First-principles data

At the optB86b-vdW level, the (100) surface of B3Sb2As in Imm2 (3.6 Å film) shows an ionization potential (IP) of 5.15 eV.
At the GGA-PBEsol level, Ni at the Zn position (Ni_Zn) (site 1 of 2) in ordered Mg0.5Zn0.5O in R3m (1 in every 8 substituted) shows a net spin magnetic moment per cell of 2.029 Bohr magnetons and a maximum local spin moment of 1.516 Bohr magnetons.
At the SevenNet-0 (machine-learned potential) level, B2NAs in R3m (remark: doubtful: it relaxed to a cell whose proportions differ from the given one's by over 8%) shows an average volume per atom of 9.3 Å³/atom.
At the SevenNet-0 (machine-learned potential) level, BaPbS2 in R-3m (remark: without LO-TO splitting) shows a highest Γ-point phonon frequency of 230 cm-1.
According to GGA-PBE, SnO2 in P6_422 has an average volume per atom of 23.3 Å³/atom. In the lab, SnO2 (P42/mnm) shows a volume of 11.91 Å³/atom (diffraction).
At the GGA-PBE level, the (101) surface of tetrataenite (NiFe) (film thickness 6.2 Å) shows a surface formation energy of 2.11 J/m2.
According to MACE-MPA-0 (machine-learned potential), the (100) surface of HfVO4 in P-421m (7.0 Å film) has a surface formation energy of 0.79 J/m2.
According to HSE06@PBE, NaYS2 (11-20) in R-3m (film thickness 6.0 Å) has a calculated band gap of 2.88 eV. As measured, NaYS2 (R-3m) has an optical gap of 4.01 eV (at room temperature, from photoluminescence excitation spectra, on an Eu-doped single crystal).
According to PET-OMat-S (machine-learned potential), the neutral N vacancy (V_N) (site 3 of 3) in Ti3HfCN3 in R3m (+4.5% biaxial (0001) strain, 32-atom supercell, elemental reference states) has an energy of formation of 3.26 eV.
At the GGA-PBEsol level, Zr5C2N3 in C2/m shows a shortest interatomic distance d_min of 2.282 angstrom.
According to HSE, an atomically thin sheet of FeOCl-type TiNBr (2-layer slab) has a calculated band gap of 1.61 eV.
At the GGA-PBE level, ferroelectric LiTaO3 (remark: doubtful: it includes the strain energy of another functional's geometry) shows a heat of formation of -2.71 eV per atom. Experiment gives LiTaO3 (R3c) a formation enthalpy of -1419.2 kJ/mol (hexagonal, 298 K).
At the SevenNet-l3i5 (machine-learned potential) level, ordered Mg2.5Zn0.5Al in Amm2 shows a transverse sound velocity v_t of the polycrystalline aggregate of 1.860 km/s and an elastic-constant Debye temperature T_D of 231.7 K.
At the LDA level, fcc Ni (001) (film thickness 3.5 Å) shows a WF of 5.16 eV. Experimentally, it has a work function of 5.22 eV ((001) face).
According to GGA-PBE, wurtzite AlN (10-10) (film thickness 5.4 Å) has an electron affinity of 3.09 eV. As measured, AlN (P63mc) has an electron affinity of 1.9 eV.
According to MACE-MPA-0 (machine-learned potential), InGa2P3 in Imm2 has a heat of formation of -0.35 eV per atom.
At the r²SCAN level, Ti at the Hf position (Ti_Hf) (next to 3 C and 3 N) in Hf2ZrCN2 in P3m1 (1 in every 8 substituted) shows a D(E) averaged from about 0.4 eV below to about 0.4 eV above E_F of 0.281 states/eV per atom.
According to r²SCAN, ordered Hf0.8Zr0.2N (010) in Immm (film thickness 4.5 Å) has a D(E) averaged from about 0.2 eV below to about 0.2 eV above E_F of 0.433 states/eV per atom.
At the r²SCAN level, TaMoCN (11-20) in P-6m2 (film thickness 7.2 Å) shows a D(E) averaged from about 0.2 eV below to about 0.2 eV above E_F of 0.336 states/eV per atom.
According to SevenNet-l3i5+D3(BJ) (machine-learned potential), epsilon-In2S3 has an average volume per atom of 22.2 Å³/atom. Experiment gives it a volume of 21.83 Å³/atom (diffraction).
At the rev-vdW-DF2 level, Ge2SbGaTe5 in P3m1 shows a heat of formation of -0.12 eV per atom.
At the PET-OMat-S (machine-learned potential) level, Ca2N in R-3m shows an average volume per atom of 23.7 Å³/atom. As measured, it has a volume of 24.02 Å³/atom (298 K, diffraction).
According to GGA-PBE, hcp Al has an average volume per atom of 16.6 Å³/atom. In experiments on Al (Fm-3m), the volume is 16.41 Å³/atom (diffraction).
According to LDA, CaAl2Si2-type BaCd2As2 (10-11) (film thickness 10.4 Å) has an ionization potential (IP) of 4.50 eV.